At the PET-MAD-S 1.6 (machine-learned potential) level, trigonal Al2NP (space group P3m1) shows an atomic volume of 14.9 Å3/atom. At the Stillinger-Weber (force field) level, trigonal ZnCdHg2S4 (space group P3m1) (m/n superlattice, m = 2, n = 2) shows an atomic volume of 23.6 Å3/atom. At the PET-OMat-S (machine-learned potential) level, cubic Mn6InGaC2 (space group Fm-3m) (m/n superlattice, m = 1, n = 1) shows an atomic volume of 11.5 Å3/atom. In the lab, KSnSb (P63mc) shows a volume of 35.89 Å³/atom (diffraction). At the PET-OMAD-S (machine-learned potential) level, KSnSb (space group P63mc) shows an atomic volume of 35.6 Å3/atom.